Simulation summary

- InGaAlAs3 [P3m1]: PET-OMat-S (machine-learned potential) lowest zone-center optical phonon frequency (negative if imaginary) 43.87 cm-1
- scandium aluminum nitride (Sc3Al2N5) [Immm, orthorhombic]: DFT-PBEsol bulk elastic modulus 227 GPa
- zinc hafnium oxide (Zn2HfO4) [I41/amd, tetragonal], N at the O position, 1 in every 16 substituted: DFT (LDA) (remark: doubtful: it includes the strain energy of another functional's geometry) energy of substitution 4.85 eV
- orthorhombic MoO3: rev-vdW-DF2 volume per atom 12.8 Å3/atom; vs experiment: volume 12.69 Å³/atom (diffraction)
- Zr3SiGe2N8 [C2, monoclinic]: DFT-PBEsol (remark: doubtful: it includes the strain energy of another functional's geometry) enthalpy of mixing ΔH_mix from the C2 end members Zr3Ge3N8 and Zr3Si3N8 34.11 meV/atom
- 2H-Ag (0001) surface, slab thickness = 9.5 Å: DFT-r2SCAN (remark: doubtful: the k-mesh, or the interpolation on it, may be too coarse) work function φ 4.40 eV; vs experiment: Ag (phase not stated): work function 4.64 eV (one particular crystal face)
- tantalum tungsten sulfide (TaWS4) [P-6m2, hexagonal], Sb at the S position (next to 3 W), 25% Sb-doped: rev-vdW-DF2 mean density of states in a window of roughly ±0.4 eV centred on EF 0.631 states/eV per atom
- gamma-Fe2SiO4 [Fd-3m]: DFT-PBE mean density of states in a window of roughly ±0.4 eV centred on EF 0.390 states/eV per atom, electron spin polarization in an energy window around EF -99.87 %, largest on-site spin moment 3.547 μ_B; vs experiment: Fe2SiO4 (Pnma): ordered moment 4.4 μB (single crystal, for Fe, single-crystal neutron diffraction)